DFT results

Task: estimate the r2SCAN+rVV10 result for Sn₂CuAu₃Sb₂ (P2) (2/2 SL).
Answer: mean density of states in a window of roughly ±0.4 eV centred on EF 0.387 states/eV per atom

Q: What does PBE+D3(BJ) give for Cd₂TeSe (P3m1)?
A: The cell volume per atom is 32.0 Å^3/atom.

Q: What does r2SCAN+rVV10 give for a 2D sheet of InSe?
A: The calculated energy band gap is 2.05 eV.

Q: What does PBEsol give for Pb₂SSe (P3m1)?
A: The unit-cell edge length a is 4.140 Å, the cell parameter along the c axis is 7.398 Å, the mass per unit volume is 7.944 g cm⁻³, the nearest-neighbor distance averaged over all atoms is 2.970 Å and the average nearest-neighbor distance around Pb (CN = 6) is 3.024 Å.

Experimentally, AgGa0.5In0.5Se2 (alloy, I-42d) has a band gap of 1.4 eV (optical transmission edge).
Task: estimate the PBE result for GaInAg₂Se₄ (P222₁) (2/2 SL).
Answer: calculated energy band gap 0.16 eV

Q: What does PBE+D3(BJ) give for SnGeS₂Se₂ (P3m1) (2/2 SL)?
A: The mass per unit volume is 5.118 g cm⁻³, the nearest-neighbor distance averaged over all atoms is 2.568 Å, the unit-cell edge length a is 3.639 Å, the cell parameter along the c axis is 23.39 Å, the average nearest-neighbor distance around Sn (CN = 6) is 2.627 Å and the average nearest-neighbor distance around Ge (CN = 6) is 2.536 Å.

Task: estimate the SevenNet-0 (machine-learned potential) result for NiCoFe₂B₄ (Pm) (2/2 SL).
Answer: formation energy per atom -0.37 eV per atom

In experiments on PdBr2 (P21/c), the density is 5.17 g/cm³ (289 K).
Task: estimate the rev-vdW-DF2 result for PdBr₂ (R3̄m).
Answer: unit-cell edge length a 3.817 Å, cell parameter along the c axis 17.07 Å, mass per unit volume 6.156 g cm⁻³, nearest-neighbor distance averaged over all atoms 2.652 Å and average nearest-neighbor distance around Br (CN = 3) 2.652 Å

Q: What does HSE06 give for a sheet of SbBiSeTe2?
A: The calculated energy band gap is 1.13 eV.

Q: What does PBE+D3(BJ) give for a sheet of PtO2 (two layers, turned 180°, O over O)?
A: The ionization energy is 6.93 eV.

Q: What does PBE give for TcNi (P4/mmm) (1 + 1 superlattice)?
A: The mean density of states in a window of roughly ±0.4 eV centred on EF is 1.202 states/eV per atom, the Drude ħω_p (rms average over x, y and z) is 7.102 eV, the in-plane Drude plasma frequency is 7.429 eV, the ħω_p,c is 6.398 eV, the direction-averaged resistivity scaling figure of merit (ρ0λ) is 4.670 10⁻¹⁶ Ω m² and the in-plane ρλ product is 4.518 10⁻¹⁶ Ω m².

Task: estimate the PBE result for AlAg₂Sc (Fm3̄m).
Answer: mean density of states in a window of roughly ±0.4 eV centred on EF 0.381 states/eV per atom

Q: What does r2SCAN+rVV10 give for a 2D sheet of C (bilayer, 0° twist, C atop C) (remark: doubtful)?
A: The workfunction is 4.30 eV.

Task: estimate the PBE+D3(BJ) result for a 2D sheet of GaInO₂ (bilayer, one layer rotated by 180°, O at the hollow site).
Answer: unit-cell edge length a 3.254 Å, nearest-neighbor distance averaged over all atoms 2.038 Å, distance between the outermost atomic planes 11.06 Å and spacing d between monolayer centers in the bilayer 6.832 Å

Q: What does r2SCAN give for TaNbCN (Pmm2) (1 + 1 superlattice)?
A: The mean density of states in a window of roughly ±0.4 eV centred on EF is 0.483 states/eV per atom.

Q: What does LDA give for BiAlTi₂ (Pmma) (remark: doubtful)?
A: The calculated energy band gap is 0.00 eV.